Simulation summary

tetragonal Pb<sub>3</sub>S<sub>6</sub>Sn<sub>2</sub>Zn (#99) / r²SCAN / volume: 25.0 Å^3/atom
beta-N<sub>4</sub>Si<sub>3</sub> / optB88-vdW / calculated E<sub>g</sub>: 4.43 eV; vs measured: N4Si3 (amorphous): band gap = 5.0 eV (approximate value)
orthorhombic AuIn<sub>4</sub> (#68) / GGA-PBEsol / lowest zone-center optical phonon frequency (negative if imaginary): 29.62 cm^-1
orthorhombic O<sub>5</sub>Ta<sub>2</sub> (#55), under +2.25% shear between [010] and [100] / HSE06@PBE / calculated min. direct gap: 4.814 eV; vs measured: unstrained O5Ta2 (Amm2): band gap = 4.0 eV (powder, diffuse reflectance)
Mg2ZnO3 (Immm), +1.5% biaxial strain in the (001) plane / PBE0@PBE / calculated min. direct gap: 5.690 eV
Mo2SeS3 (P3m1), +1.6% biaxial strain in the (0001) plane, other dimensions held / rev-vdW-DF2 / calculated E<sub>g</sub>: 0.52 eV; vs measured: Mo2SeS3 (alloy, P63/mmc): optical gap = 1.79 eV (1 layer, photoluminescence)
rhombohedral P<sub>2</sub>SiZn (#160) / PBEsol+D3(BJ) / mean density of states in a window of roughly ±0.2 eV centred on E<sub>F</sub>: 0.145 states/eV per atom
YNiBi (F-43m), on the lattice of YPdBi / GGA-PBE / lowest zone-center optical phonon frequency (negative if imaginary): 113.6 cm^-1
tetragonal CSi<sub>6</sub>Sn (#111), -1.5% (001) biaxial strain / GGA-PBE / strain energy per atom: 4.479 meV per atom / mean in-plane normal stress in the tension-positive convention: -2.483 GPa
trigonal C<sub>6</sub>Si<sub>5</sub>Ta (#156), +3% (0001) biaxial strain / r²SCAN+rVV10 / mean density of states in a window of roughly ±0.4 eV centred on E<sub>F</sub>: 0.145 states/eV per atom
AlIn3N2As2 (Pm), -0.75% uniaxial strain along [100] / PBE+D3(BJ) / volume: 19.2 Å^3/atom
rhombohedral Hg<sub>2</sub>Mg<sub>5</sub>S<sub>6</sub>Te (#160) / PET-OMat-S (machine-learned potential) / elastic constant C<sub>44</sub>: 14.69 GPa / polycrystalline Poisson's ratio ν (Hill average): 0.343 / polycrystalline longitudinal sound velocity: 4.299 km s⁻¹ / shear sound speed (polycrystalline): 2.101 km s⁻¹ / Debye characteristic temperature from elastic data: 238.3 K
orthorhombic H<sub>4</sub>NaRb<sub>3</sub> (#47), -1% [010] uniaxial strain / GGA-PBE / calculated E<sub>g</sub>: 2.38 eV
RbKBi2O4 (C2) / GGA-PBE / formation energy from the elements: -1.37 eV/atom
trigonal MgPbSSe (#156) / GGA-PBEsol / volume: 30.6 Å^3/atom
monoclinic LiSbSe<sub>2</sub> (#8), +1.5% (001) biaxial strain / PET-OMAD-S (machine-learned potential) / volume: 23.5 Å^3/atom
Ge5Si9 (R3m), +3% biaxial strain in the (10-10) plane / Tersoff (force field) / strain energy per atom: 20.74 meV per atom / mean in-plane normal stress in the tension-positive convention: 5.083 GPa
orthorhombic Se<sub>5</sub>V<sub>2</sub> (#65) / GGA-PBE / maximum local spin moment: 0.659 Bohr magnetons
trigonal Mo<sub>2</sub>S<sub>2</sub>SeTe (#156), +2% [0001] uniaxial strain / SCAN / calculated min. direct gap: 0.463 eV
Fe2Co2N (P4/mmm), at 2.5 GPa / GGA-PBE / mean density of states in a window of roughly ±0.2 eV centred on E<sub>F</sub>: 0.868 states/eV per atom / maximum local spin moment: 2.199 Bohr magnetons
monoclinic B<sub>4</sub>Co<sub>2</sub>FeNi (#6), +2% (010) biaxial strain / PET-OMat-S (machine-learned potential) / volume: 8.0 Å^3/atom
trigonal Cd<sub>2</sub>MgS<sub>2</sub>Se (#156) / vdW-DF-cx (remark: without LO-TO splitting) / highest Γ-point phonon frequency: 353 cm^-1
trigonal Al<sub>2</sub>Ga<sub>5</sub>Ge (#156) / r²SCAN / ρ: 4.510 g/cc / average nearest-neighbor distance ⟨d<sub>NN</sub>⟩: 2.534 Å / a-axis lattice constant: 4.165 Å / c lattice constant: 11.65 Å / mean distance between the Al site and its first-shell neighbors: 2.627 Å
monoclinic GeSe<sub>8</sub>Sn<sub>3</sub> (#10) / rev-vdW-DF2 (remark: doubtful: the gap is so narrow that the bands may be crossed or inverted) / calculated E<sub>g</sub>: 0.07 eV